Calculated properties

With PBE+D3(BJ), we obtain for HfSnS2Se2 in No. 6 (+1% axial strain in the [001] direction) a lattice constant a of 5.967 Å, a lattice constant b of 3.660 Å, a lattice constant c of 6.607 Å, a density of 5.977 g/cm³, a mean distance to the nearest neighbour of 2.580 Å and a shortest distance from Hf to its first shell of neighbours of 2.493 Å.
Calculations on CuBiSCl2 in No. 63 (+2% axial strain in the [100] direction) with PBE+D3(BJ) yield a lattice constant a of 4.094 Å, a lattice constant b of 12.39 Å, a lattice constant c of 8.431 Å, a density of 5.831 g/cm³, a mean distance to the nearest neighbour of 2.552 Å and a shortest distance from Bi to its first shell of neighbours of 2.713 Å. When CuBiSCl2 (Cmcm) is measured, a = 3.969, b = 12.786, c = 8.597 Å (X-ray diffraction on powder and single crystals, on the paper's own axes).
With PBE+D3(BJ), we obtain for PbSnSb2 in No. 160 a lattice constant a of 4.437 Å, a lattice constant c of 28.19 Å, a density of 5.902 g/cm³ and a mean distance to the nearest neighbour of 2.863 Å.
With PBE+U, we obtain for Rb3Mg2FeF9 in No. 194 a lattice constant a of 6.023 Å and a lattice constant c of 14.43 Å.
With GGA-PBE, we obtain for K2AuInI6 in No. 123 a lattice constant a of 5.920 Å, a lattice constant c of 12.02 Å, a density of 4.540 g/cm³, a mean distance to the nearest neighbour of 3.149 Å, a shortest distance from Au to its first shell of neighbours of 2.960 Å and a longest distance from Au to its first shell of neighbours of 3.062 Å.
Calculations on CuZn5O6 in No. 156 with GGA-PBEsol yield a lattice constant a of 3.225 Å, a lattice constant c of 15.65 Å, a density of 5.729 g/cm³, a mean distance to the nearest neighbour of 1.962 Å, a shortest distance from O to its first shell of neighbours of 1.946 Å and a longest distance from O to its first shell of neighbours of 2.003 Å.
Calculations on B1 NaI (P = 4 GPa) with r²SCAN yield a lattice constant a of 6.118 Å, a density of 4.349 g/cm³, a mean distance to the nearest neighbour of 3.059 Å, a shortest distance from Na to its first shell of neighbours of 3.059 Å, a longest distance from Na to its first shell of neighbours of 3.059 Å and a change in volume of -14.53 %. Experimentally, NaI (Fm-3m) at ambient pressure has a density of 3.67 g/cm³ (nominal density). Experimentally, NaI (fcc, Fm-3m) at ambient pressure has a = 6.473 Å (298 K).
With GGA-PBEsol, we obtain for SrBi2O6 in No. 162 (-1.5% axial strain in the [0001] direction) a lattice constant a of 5.596 Å, a lattice constant c of 5.265 Å, a density of 6.995 g/cm³, a mean distance to the nearest neighbour of 2.169 Å, a shortest distance from O to its first shell of neighbours of 2.123 Å and a longest distance from O to its first shell of neighbours of 2.123 Å. Measurements on unstrained SrBi2O6 (P-31m) find a = 5.541, c = 5.34 Å (diffraction).
Calculations on CuPt-type GaAs0.5Sb0.5 (-1.5% axial strain in the [0001] direction) with r²SCAN yield a lattice constant a of 4.190 Å, a lattice constant c of 20.18 Å, a density of 5.458 g/cm³, a mean distance to the nearest neighbour of 2.498 Å, a shortest distance from As to its first shell of neighbours of 2.436 Å and a longest distance from As to its first shell of neighbours of 2.528 Å.
Calculations on VSnS3Se in No. 156 (-2.4% axial strain in the [1-100] direction) with PBE+D3(BJ) yield a lattice constant a of 3.460 Å, a lattice constant c of 11.59 Å, a density of 4.688 g/cm³, a mean distance to the nearest neighbour of 2.476 Å, a shortest distance from Se to its first shell of neighbours of 2.653 Å and a longest distance from Se to its first shell of neighbours of 2.656 Å.
With GGA-PBEsol, we obtain for Fe2PtNi5 in No. 47 (ε_biax = -3.6% in the (100) plane) a lattice constant a of 3.708 Å, a lattice constant b of 3.440 Å, a lattice constant c of 6.836 Å, a density of 11.43 g/cm³, a mean distance to the nearest neighbour of 2.398 Å and a shortest distance from Fe to its first shell of neighbours of 2.356 Å.
Calculations on In3Ga4As7 in No. 160 with GGA-PBE yield a lattice constant a of 4.203 Å, a lattice constant c of 72.16 Å, a density of 5.180 g/cm³ and a mean distance to the nearest neighbour of 2.529 Å.
Calculations on LiNbO2 in P63/mmc with GGA-PBEsol yield a lattice constant a of 2.891 Å, a lattice constant c of 10.39 Å, a density of 5.821 g/cm³, a mean distance to the nearest neighbour of 2.110 Å, a shortest distance from Li to its first shell of neighbours of 2.105 Å and a longest distance from Li to its first shell of neighbours of 2.105 Å. When it is measured, a = 2.9, c = 10.46 Å (experimental value quoted from earlier work).
Calculations on Co4InBi in P-6m2 (at 3 GPa) with GGA-PBEsol yield a lattice constant a of 4.287 Å, a lattice constant c of 5.163 Å, a density of 11.31 g/cm³, a mean distance to the nearest neighbour of 2.464 Å, a shortest distance from Co to its first shell of neighbours of 2.443 Å and a longest distance from Co to its first shell of neighbours of 2.824 Å.
Calculations on SrSbP in No. 129 with r²SCAN yield a lattice constant a of 4.446 Å, a lattice constant c of 8.823 Å, a density of 4.577 g/cm³, a mean distance to the nearest neighbour of 2.657 Å, a shortest distance from Sr to its first shell of neighbours of 3.042 Å and a longest distance from Sr to its first shell of neighbours of 3.317 Å.
Calculations on rock salt ZrN in No. 225 (P = 10 GPa) with GGA-PBE yield a lattice constant a of 4.528 Å, a density of 7.528 g/cm³, a mean distance to the nearest neighbour of 2.264 Å and a mean distance from the Zr site to its 6 nearest neighbours of 2.264 Å. As measured, ZrN (cubic, Fm-3m) at ambient pressure has a = 4.56 Å (298 K). As measured, ZrN (rocksalt, Fm-3m) at ambient pressure has a density of 7.3 g/cm³ (X-ray density).
With GGA-PBEsol, we obtain for SrCaRu2O6 in I-42m (+2% biaxial strain in the (001) plane) a lattice constant a of 5.534 Å, a lattice constant c of 7.613 Å, a density of 6.067 g/cm³, a mean distance to the nearest neighbour of 2.050 Å, a shortest distance from Ru to its first shell of neighbours of 1.903 Å and a longest distance from Ru to its first shell of neighbours of 2.013 Å.
With GGA-PBEsol, we obtain for FeCoNi in No. 156 a lattice constant a of 2.458 Å, a lattice constant c of 6.099 Å, a density of 9.028 g/cm³ and a mean distance to the nearest neighbour of 2.458 Å.
With r²SCAN, we obtain for CrPb2O5 in C2/m (-0.8% uniaxial strain along [100]) a lattice constant a of 13.88 Å, a lattice constant b of 5.722 Å, a lattice constant c of 7.157 Å, a density of 7.003 g/cm³, a mean distance to the nearest neighbour of 1.891 Å and a shortest distance from Cr to its first shell of neighbours of 1.641 Å. Experimentally, CrPb2O5 (C2/m) has a = 14.018, b = 5.683, c = 7.143 Å (powder X-ray and electron diffraction, on the paper's own axes). Experimentally, unstrained CrPb2O5 (phoenicochroite, C2/m) has a density of 7.01 g/cm³.
With GGA-PBEsol, we obtain for Ba2TiSnO6 in No. 123 a lattice constant a of 5.720 Å, a lattice constant c of 4.068 Å, a density of 6.702 g/cm³, a mean distance to the nearest neighbour of 2.164 Å, a shortest distance from O to its first shell of neighbours of 1.964 Å and a longest distance from O to its first shell of neighbours of 2.081 Å.
With r²SCAN, we obtain for tetragonal CaCl2 (P = 3 GPa) a lattice constant a of 6.243 Å, a lattice constant c of 4.091 Å, a density of 2.312 g/cm³, a mean distance to the nearest neighbour of 2.665 Å, a shortest distance from Cl to its first shell of neighbours of 2.665 Å and a longest distance from Cl to its first shell of neighbours of 2.691 Å. In experiments on CaCl2 (Pnnm) at ambient pressure, the density is 2.15 g/cm³ (given as specific gravity).
With PBE+U, we obtain for Ca2FeB2O6 in No. 14 a lattice constant a of 5.792 Å, a lattice constant b of 8.496 Å, a lattice constant c of 6.076 Å and a β of the conventional cell of 118.0 °.
Calculations on Ti4Nb4Si5Ge3 in No. 6 (+1.5% axial strain in the [100] direction) with GGA-PBEsol yield a lattice constant a of 8.936 Å, a lattice constant b of 3.528 Å, a lattice constant c of 8.811 Å, a density of 6.215 g/cm³, a mean distance to the nearest neighbour of 2.577 Å and a shortest distance from Ge to its first shell of neighbours of 2.543 Å.
Calculations on Eu3Cu3Bi4 in No. 220 with PBE+U yield a lattice constant a of 10.24 Å.